DFT results

Crystal  Space group  System  Theory  Remark  Result  experimental value
orthorhombic strontium scandium tin silicide (SrScSn2Si2)  Amm2, orthorhombic  biaxially strained by -0.5% in the (001) plane  GGA-PBEsol  -  mean density of states in a window of roughly ±0.2 eV centred on EF 0.438 states/eV per atom; mean in-plane normal stress in the tension-positive convention -0.561 GPa  -
cubic Sn  Fm-3m, cubic  ε_[111] = -2.4%, uniaxial  LDA  -  mean density of states in a window of roughly ±0.2 eV centred on EF 0.506 states/eV per atom; ⟨vF⟩ 15.62 10⁵ m/s  -
orthorhombic intermetallic TaW2Mo2  Fmm2, orthorhombic  strained +2.25% in shear between [001] and [100]  GGA-PBE  -  mean density of states in a window of roughly ±0.2 eV centred on EF 0.462 states/eV per atom; strain energy 2.809 meV/atom; shear stress component 2.432 GPa  -
rhombohedral gold indium tin antimonide (AuIn2Sn2Sb)  R3m, rhombohedral  biaxially strained by -1.2% in the (0001) plane  GGA-PBEsol  -  mean density of states in a window of roughly ±0.2 eV centred on EF 0.404 states/eV per atom; mean in-plane normal stress in the tension-positive convention -0.815 GPa  -
TiWN  P4/nmm  -  r²SCAN  -  mean density of states in a window of roughly ±0.2 eV centred on EF 0.859 states/eV per atom  -
orthorhombic manganese indium boride (Mn2InB2)  Cmmm, orthorhombic  strained +1.8% in shear between [001] and [100]  GGA-PBEsol  -  mean density of states in a window of roughly ±0.2 eV centred on EF 0.732 states/eV per atom; strain energy 1.317 meV/atom; shear stress component 2.315 GPa  -
tetragonal intermetallic WMn3Zn4  P4/mmm, tetragonal  -  GGA-PBEsol  -  mean density of states in a window of roughly ±0.2 eV centred on EF 0.558 states/eV per atom; spin polarization ratio near the Fermi energy -14.03 %; highest spin magnetic moment among all atomic sites 3.112 μB  -
B2 ZrRu  Pm-3m  -  optB88-vdW  -  mean density of states in a window of roughly ±0.2 eV centred on EF 0.331 states/eV per atom  -
RuMoN2  P3m1  -  GGA-PBEsol  -  mean density of states in a window of roughly ±0.2 eV centred on EF 0.750 states/eV per atom; ⟨vF⟩ 2.083 10⁵ m/s  -
tetragonal platinum nickel silicide (PtNiSi2)  P4mm, tetragonal  ε_[100] = +1%, uniaxial  rev-vdW-DF2  -  mean density of states in a window of roughly ±0.2 eV centred on EF 0.269 states/eV per atom; ⟨vF⟩ 5.606 10⁵ m/s; strain energy 0.348 meV/atom; applied uniaxial stress (σ > 0 for tension) 0.884 GPa  -
PdAgSn2Al2  P-6m2  -  GGA-PBEsol  -  mean density of states in a window of roughly ±0.2 eV centred on EF 0.339 states/eV per atom  -
trigonal tungsten chromium nitride (WCrN2)  P3m1, trigonal  -  LDA (VWN)  -  mean density of states in a window of roughly ±0.2 eV centred on EF 0.505 states/eV per atom; ⟨vF⟩ 2.583 10⁵ m/s; spin polarization ratio near the Fermi energy 39.97 %; highest spin magnetic moment among all atomic sites 1.489 μB  -
NiSBr  -  freestanding sheet, uniaxial Δa/a0 = +1.5%, with a the shortest lattice vector  LDA  -  mean density of states in a window of roughly ±0.2 eV centred on EF 0.644 states/eV per atom; strain energy 1.400 meV/atom; uniaxial stress (tension positive) 1.287 N/m  -
InGaSb2  R-3m  -  GGA-PBEsol  -  mean density of states in a window of roughly ±0.2 eV centred on EF 0.571 states/eV per atom; ⟨vF⟩ 9.073 10⁵ m/s  -
rhombohedral titanium tantalum carbide (TiTaC2)  R-3m, rhombohedral  ε_[1-100] = +0.8%, uniaxial  GGA-PBEsol  -  mean density of states in a window of roughly ±0.2 eV centred on EF 0.296 states/eV per atom; strain energy 0.995 meV/atom; applied uniaxial stress (σ > 0 for tension) 3.922 GPa  -
cubic iron silicide (FeSi)  Pm-3m, cubic  -  vdW-DF  doubtful  mean density of states in a window of roughly ±0.2 eV centred on EF 0.216 states/eV per atom; ⟨vF⟩ 2.886 10⁵ m/s  -
tetragonal chromium ruthenium rhodium nitride (Cr6RuRhN2)  P4/mmm, tetragonal  -  GGA-PBE  -  mean density of states in a window of roughly ±0.2 eV centred on EF 1.320 states/eV per atom  -
orthorhombic hafnium zirconium tantalum silicide (Hf2ZrTaSi4)  Pmmm, orthorhombic  P = 12 GPa  GGA-PBEsol  -  mean density of states in a window of roughly ±0.2 eV centred on EF 0.487 states/eV per atom  -
NaIn3  Pm-3m  on the lattice of NaPb3  GGA-PBE  doubtful: the k-mesh, or the interpolation on it, may be too coarse  mean density of states in a window of roughly ±0.2 eV centred on EF 0.537 states/eV per atom  -
tetragonal rubidium gallium copper phosphide (RbGaCuP2)  P-4m2, tetragonal  -  r²SCAN+SOC  doubtful  mean density of states in a window of roughly ±0.2 eV centred on EF 0.209 states/eV per atom  -
tetragonal calcium bismuth tantalum oxide (Ca2BiTaO6)  P4/mmm, tetragonal  -  LDA  -  mean density of states in a window of roughly ±0.2 eV centred on EF 0.124 states/eV per atom  -
fcc Ag  -  -  AM05  doubtful  mean density of states in a window of roughly ±0.2 eV centred on EF 0.264 states/eV per atom  -
tetragonal cesium manganese phosphide (CsMn2P2)  I4/mmm, tetragonal  biaxially strained by -1.6% in the (001) plane  LDA  -  mean density of states in a window of roughly ±0.2 eV centred on EF 0.631 states/eV per atom; spin polarization ratio near the Fermi energy -60.03 %; highest spin magnetic moment among all atomic sites 1.921 μB; strain energy 4.170 meV/atom; mean in-plane normal stress in the tension-positive convention -2.163 GPa  unstrained CsMn2P2 (I4/mmm): ordered moment = 2.94 μB (for Mn, 3.5 K, neutron powder diffraction)
Pd8PI  P-4  -  r²SCAN  -  mean density of states in a window of roughly ±0.2 eV centred on EF 0.449 states/eV per atom  -
tetragonal magnesium copper sulfide (MgCu3S4)  P4mm, tetragonal  -  rev-vdW-DF2  -  mean density of states in a window of roughly ±0.2 eV centred on EF 0.338 states/eV per atom  -
MoPt2-type VPt2  -  -  GGA-PBE  -  mean density of states in a window of roughly ±0.2 eV centred on EF 0.677 states/eV per atom; ⟨vF⟩ 4.699 10⁵ m/s  -
rhombohedral In4P2NSb  R3m, rhombohedral  biaxially strained by -0.5% in the (0001) plane  GGA-PBEsol  -  mean density of states in a window of roughly ±0.2 eV centred on EF 0.130 states/eV per atom; strain energy 0.504 meV/atom; mean in-plane normal stress in the tension-positive convention -0.575 GPa  -
tetragonal magnesium zinc lead antimonide (MgZnPb2Sb4)  I-4, tetragonal  -  GGA-PBEsol  doubtful  mean density of states in a window of roughly ±0.2 eV centred on EF 0.104 states/eV per atom  -
monoclinic TiGeSi  C2/c, monoclinic  biaxially strained by +1.6% in the (001) plane  r²SCAN  -  mean density of states in a window of roughly ±0.2 eV centred on EF 0.334 states/eV per atom; strain energy 6.434 meV/atom; mean in-plane normal stress in the tension-positive convention 4.282 GPa  -
LuPtSn  P-62m  on the lattice of LaPtSn  rSCAN  -  mean density of states in a window of roughly ±0.2 eV centred on EF 0.372 states/eV per atom  -
cubic lead titanium rhenium oxide (Pb2TiReO6)  Fm-3m, cubic  -  revTPSS  doubtful  mean density of states in a window of roughly ±0.2 eV centred on EF 0.441 states/eV per atom  -
orthorhombic vanadium niobium oxide (VNbO4)  Cmmm, orthorhombic  +2% biaxial strain in (010), no Poisson relaxation  GGA-PBEsol  -  mean density of states in a window of roughly ±0.2 eV centred on EF 0.585 states/eV per atom; spin polarization ratio near the Fermi energy 84.84 %; highest spin magnetic moment among all atomic sites 1.569 μB; strain energy 14.79 meV/atom; mean in-plane normal stress in the tension-positive convention 10.91 GPa  -